Calculated properties

- Mg₂SeS (201) surface [P4̄m2]: r2SCAN meta-GGA surface energy 0.76 J/m²
- La₃SnSi (021) surface [Cmmm]: r2SCAN meta-GGA surface energy 0.90 J/m²
- zinc-blende GeSi [F-43m], (100) surface: r2SCAN meta-GGA (remark: may be polar) surface energy 1.33 J/m²
- tetragonal lithium manganate (001) surface: r2SCAN meta-GGA (remark: perhaps lowered by a distortion) surface energy 0.78 J/m²
- Ni₂TiAl (111) surface [Fm3̄m], spin-unpolarized: r2SCAN meta-GGA surface energy 2.32 J/m²
- GdFeB₄ [Pbam]: r2SCAN meta-GGA formation energy -0.54 eV atom⁻¹
- KCuPO₄·H₂O [P2₁/c]: r2SCAN+U largest site-resolved magnetic moment 0.70 μB, spontaneous magnetization 0.00 T, FM stabilisation energy against the most favourable competing order -15 meV per magnetic atom
- Cu4MnS4 [I-42m]: r2SCAN meta-GGA mean discharge potential against lithium with a lower cut-off of 0.05 V 1.47 V, gravimetric Li capacity (0.05 V lower cut-off) 597 mAh/g, volumetric change when discharged against lithium to a 0.05 V cut-off 80 %
- orthorhombic platinum silicide: r2SCAN meta-GGA formation energy -0.69 eV atom⁻¹; vs experiment: formation enthalpy = -120 kJ/mol (298.15 K)
- Li₄Fe₃AlO₈ [P4̄m2]: r2SCAN+U net spin moment 0.00 μ_B/atom
- CsY3Cu2Te6 [C2/m]: HSE06, with r2SCAN's spin-orbit correction calculated cell absorber Eg 0.99 eV
- Ag3PS4 [Pmn21]: r2SCAN meta-GGA average volume per atom 21.5 Å³ per atom; vs experiment: volume = 21.32 Å³/atom (diffraction)
- NiGe(BO₃)₂ [R3̄]: r2SCAN+U crystallographic density Dx 4.82 g/cm3, ΔE vs. competing phases -12 meV atom⁻¹
- niobium-germanium [P4₂/n], spin-unpolarized: r2SCAN meta-GGA formation energy -0.38 eV atom⁻¹
- stannite-type CuZn₂InSe₄ (101) surface: r2SCAN meta-GGA surface energy 0.49 J/m²
- CdCl2-type magnesium dichloride: r2SCAN meta-GGA K0 16 GPa
- EuSnI4 [P2/m], (20-1) surface: r2SCAN meta-GGA surface energy 0.09 J/m²
- A-site-ordered perovskite CaMn₃V₄O₁₂: PBEsol+DMFT at 600 K, paramagnetic instantaneous local moment from dynamical mean-field theory 4.026 μB, long-time local moment from DMFT 3.96 μB, band gap of the paramagnetic state from DMFT 0.0 eV
- Al₂TeS₂ [Cc]: AFQMC on the volume (with the RPA's size correction) AFQMC equilibrium volume 24.65 Å³ per atom, ΔV/V (AFQMC − DFT) -2.4 %, AFQMC bulk modulus 31.7 GPa
- Zr₂Mo₂C₃ (101̄7) surface [R3̄m]: r2SCAN meta-GGA surface energy 1.55 J/m²
- SbPO4 [P21/m]: HSE06+D3 calculated minimum direct band gap 5.86 eV, crystallographic density Dx 4.49 g/cm3, ΔE vs. competing phases -77 meV atom⁻¹; vs experiment: density = 4.45 g/cm³ (X-ray density)
- Mg3In5 [I4/mmm]: r2SCAN meta-GGA shear modulus of elasticity 15 GPa, elastic modulus (E) 42 GPa
- AgAu₇Al₂ (103) surface [I4/mmm]: r2SCAN meta-GGA surface energy 0.92 J/m²
- beta-Mg2P2O7 [C2/m]: AFQMC on cohesion (against r2SCAN) cohesive energy correction ΔE_coh from AFQMC -0.03 eV atom⁻¹